Computed values

tetragonal SnRh4Mn2Ge (P4/mmm) | r2SCAN | V/N: 15 Å³/atom
Co2Pd6B (Fm-3m) | r2SCAN | V/N: 14 Å³/atom
LaScHfO5 (Fdd2) | r2SCAN | V/N: 14 Å³/atom
rhombohedral AuCaOF (R3m) | r2SCAN | V/N: 17 Å³/atom
monoclinic Ga2In3Sb5 (C2) | r²SCAN+rVV10 | V/N: 32 Å³/atom
α-cristobalite GeO2 (P41212) | r2SCAN | V/N: 15 Å³/atom [lab value: GeO2 (P42/mnm): volume 9.20 Å³/atom (diffraction)]
monoclinic TaSnO4 (P2/c) | r²SCAN+rVV10 | V/N: 13 Å³/atom
monoclinic Sn2SiTe6 (P2_1/c) | r²SCAN+rVV10 | V/N: 34 Å³/atom
tetragonal TiGeRuO6 (P4_2nm) | r2SCAN | V/N: 10 Å³/atom
monoclinic VHf2N4 (C2/m) | r²SCAN+rVV10 | V/N: 12 Å³/atom
monoclinic Ni3Nb2P4 (P2_1/m) | r²SCAN+rVV10 | V/N: 14 Å³/atom
triclinic V4Zn2O9 (P-1) | r²SCAN+U | V/N: 10 Å³/atom
RbCaScS3 (P21/m) | r²SCAN+rVV10 | V/N: 24 Å³/atom
trigonal YLi (P-3) | r2SCAN | V/N: 28 Å³/atom
perovskite RhLaO3 | r2SCAN | V/N: 13 Å³/atom [lab value: volume 12.43 Å³/atom (294 K, diffraction)]
orthorhombic GaCuBaP2 (Cccm) | r2SCAN | V/N: 21 Å³/atom